| formula | symmetry | theory | remark | calculated E_gap [eV] | expt. |
|---|---|---|---|---|---|
| BiCaCu | P63/mmc, #194 | DFT (r2SCAN) | - | 0.00 | - |
| half-Heusler YPdSb | F-43m | DFT (r2SCAN) | - | 0.29 | - |
| B5Os3Y2 | C2, #5 | DFT (r2SCAN) | - | 0.00 | - |
| K3InP2 | Ibam | hybrid DFT (HSE06) | - | 1.51 | - |
| Bi2CaSe4 | Pm, #6 | DFT (r2SCAN) | - | 0.85 | - |
| GeO5Sb2 | Pnma, #62 | hybrid DFT (HSE06) | - | 2.65 | - |
| MgB4 | Pnma | r²SCAN+rVV10 | - | 0.42 | - |
| cubic scandium oxide | Ia-3, #206 | DD-RSH-CAM | - | 7.24 | band gap 6.0 eV (cubic) |
| rhombohedral Al4C3 | R-3m | HSEsol | - | 2.12 | band gap 2.3 eV (single crystal, optical absorption) |
| GeHf3O8 | P-43m, #215 | hybrid DFT (HSE06) | - | 6.14 | - |
| CrV | Pm-3m, #221 | DFT (r2SCAN) | - | 0.00 | - |
| O4SnZr | P2/c, #13 | DD-RSH-CAM with spin-orbit coupling | - | 6.50 | - |
| BaAu2S2 | I41/amd | HSEsol | - | 2.36 | optical gap 2.49 eV (at an unstated temperature) |
| BaNdAlO4 | I4mm | an optimally tuned hybrid | 4f levels left out | 5.01 | - |
| AgKO | I4/mmm, #139 | DD-r²SCANH with spin-orbit coupling | - | 3.89 | - |
| hexagonal gadolinium indate | - | DFT (r2SCAN) | - | 2.41 | - |
| Ga5S21Y9 | R3, #146 | hybrid DFT (HSE06) | - | 2.63 | - |
| AsAu3Sr2 | Imm2, #44 | DFT (r2SCAN) | - | 0.00 | - |
| MgNiP | Pnma | DFT (r2SCAN) | - | 0.00 | - |
| F5MgSb | P21/c, #14 | an optimally tuned hybrid with spin-orbit coupling | - | 7.90 | - |
| CdCu6Fe2S12Sn3 | I-4, #82 | hybrid DFT (HSE06) | - | 1.29 | - |
| EuFMnSb | P4/nmm, #129 | hybrid DFT (HSE06) | - | 1.28 | - |
| zircon lutetium orthovanadate | - | hybrid DFT (HSE06) | - | 4.48 | optical gap 3.76 eV (at an unstated temperature, by optical absorption, on a single crystal) |
| MgGa2S4 (magnesium thiogallate) | P-3m1, #164 | hybrid DFT (HSE06) | - | 2.30 | - |